Calculated properties

r2SCAN+rVV10 run on rhombohedral Mo2 O11 Ta2 [R3̄m, no. 166] finished: theoretical bandgap = 3.1 eV
DFT-r2SCAN run on rhombohedral Mg2 O6 Sb1 Sc1 [R3, no. 146] finished: electronic part of the relative permittivity at the r²SCAN level = 3.68
r2SCAN+rVV10 run on triclinic Ba1 Ga2 S6 Si1 [P1, no. 1] finished: min ω_opt(Γ) = 62 1/cm, highest zone-centre phonon wavenumber with the longitudinal-optical (LO) correction = 558 1/cm
strained cells' levels (r2SCAN, without spin-orbit coupling) run on SrCu2O2 [I41/amd] finished: DP constant for holes = 0.9 eV
DFT-r2SCAN run on tetragonal Cu1 Ga1 Mg2 S4 [I4̄2m, no. 121] finished: maximum directional lattice thermal conductivity at 300 K from the Boltzmann transport equation with r2SCAN = 6.85 W/m·K, increase in κ_L from natural abundance to isotopically pure at 300 K in r2SCAN = 1.09 %
the bands' velocities (r2SCAN, with PBEsol's spin-orbit correction) run on orthorhombic C1 Hf1 Ti2 [Cmmm, no. 65] finished: plasma frequency ω_p (r²SCAN, with any spin-orbit correction) = 3.78 eV
linear response in r2SCAN run on orthorhombic Cu1 Nb1 Si1 [Pnma, no. 62], spin-orbit: if heavy finished: electron-phonon coupling parameter λ_el-ph = 0.08
DFT-HSE06 run on Er2Hf2O7 [Fd-3m] (remark: 4f levels left out) finished: theoretical direct band gap = 4.44 eV
DFT-HSE06 run on stannite Cu2HgGeS4 [I-42m] finished: average volume per atom = 20 Å³ per atom; vs measured: volume = 19.84 Å³/atom (diffraction)
G0W0@r2SCAN (with r2SCAN's spin-orbit coupling added) run on double perovskite Ba₂InNbO₆ finished: theoretical spin-orbit-corrected G0W0 minimum direct gap = 5.62 eV, theoretical G0W0+SOC direct–fundamental gap difference = 0.06 eV
DFT-HSE06 run on monoclinic Mg6 S5 Te1 [C2/m, no. 12] finished: highest principal lattice thermal conductivity at 300 K from the Peierls–Boltzmann equation with the HSE06 hybrid functional = 2.24 W/m·K
r2SCAN+rVV10 run on tetragonal Ga1 Sb3 Sn1 Zn1 [I4̄2d, no. 122] finished: average volume per atom = 30 Å³ per atom
perturbation theory (r2SCAN) run on LiInS2 [Pna21] finished: electronic dielectric constant supplied to AMSET = 4.6
isotropic Eliashberg theory in r2SCAN run on tetragonal Ge1 Zr2 [I4/mcm, no. 140] finished: superconducting T_c within the isotropic approximation to Eliashberg theory = 0.0 K
Boltzmann equation in the hybrid HSE06 run on KGdCuO3 [C2/m] (remark: without scattering by spins) finished: HSE06 Boltzmann-transport lattice thermal conductivity anisotropy (highest/lowest direction) at 300 K = 4.06, HSE06-BTE phonon thermal conductivity at 300 K, minimised over all directions = 1.88 W/m·K, Tr(κ_ph)/3 at 300 K at the HSE06 level = 5.15 W/m·K
DFT-r2SCAN run on monoclinic B1 Ba1 S3(102) surface [P2₁/c, no. 14] finished: IP = 5.2 eV
r2SCAN+U run on trigonal Bi1 I1 Ni1 O6 [P312, no. 149] finished: theoretical bandgap = 1.9 eV
Ziman's formula (on r2SCAN's electron-phonon coupling, with PBEsol's spin-orbit correction) run on Ir3Zn [P63/mmc], spin-orbit: if heavy finished: phonon-limited TCR at 300 K (r2SCAN, including any SOC correction) = 0.347 % per K
DFT-r2SCAN run on orthorhombic Al1 Co1 Fe2 [Immm, no. 71] finished: average volume per atom = 12 Å³ per atom
r2SCAN+U+rVV10 run on trigonal Br2 Mn1 [P3̄m1, no. 164] finished: degree of cancellation of the positive thermal expansivity contribution by negative-γ phonon modes at T = 300 K (Hubbard-corrected r2SCAN) = 0.00 %, Young's modulus times the squared mean linear thermal expansion coefficient at 300 K from dispersion-corrected r2SCAN+U = 15.8 J/(m³ K²)
r2SCANh run on tetragonal CsN3 [I4/mcm] finished: theoretical direct band gap = 5.41 eV, theoretical band-gap energy (incl. SOC) = 5.41 eV, density = 3.33 g cm⁻³, decomposition energy (negative if stable) = -16 meV atom⁻¹; vs measured: density = 3.5 g/cm³ (approximate)
DFT-r2SCAN run on rhombohedral N2 Sc1 Ti1(101̄4) surface [R3̄m, no. 166] finished: E_surf = 1.4 J/m²
DFT-r2SCAN run on NiAs-type VP(101̄0) surface finished: work function Φ = 5.0 eV
DFT-r2SCAN run on scheelite-type BiAsO₄ finished: maximum directional lattice thermal conductivity at 300 K from the Boltzmann transport equation with r2SCAN = 2.92 W/m·K
strained cells' levels (r2SCAN, without spin-orbit coupling) run on orthorhombic Cd2 Se1 Te2 Zn1 [Cmc2₁, no. 36] finished: deformation potential constant E_1 for electrons = 5.7 eV
DFT-r2SCAN run on orthorhombic B1 S3 Tm4 [Cmmm, no. 65] finished: E_f = -1.9 eV per atom
DFT-HSE06 run on InSiSe3 [R-3] finished: theoretical direct band gap = 2.05 eV
B3LYP run on SiSeS [P21/c] finished: net magnetic moment μ = 0.0 μB/atom
DFT-r2SCAN run on orthorhombic Al1 Ti4 Zn3 [Pmmm, no. 47] finished: average volume per atom = 16 Å³ per atom
r2SCAN+rVV10 run on Sc4Ga4O11 [P1] finished: average volume per atom = 10 Å³ per atom
DFT-r2SCAN run on cubic Ga3 Mg1 [Pm3̄m, no. 221] finished: E_f = 0.0 eV per atom
r2SCAN+rVV10 run on orthorhombic Al1 As2 K2 Na1 [Ibam, no. 72] finished: theoretical bandgap = 1.7 eV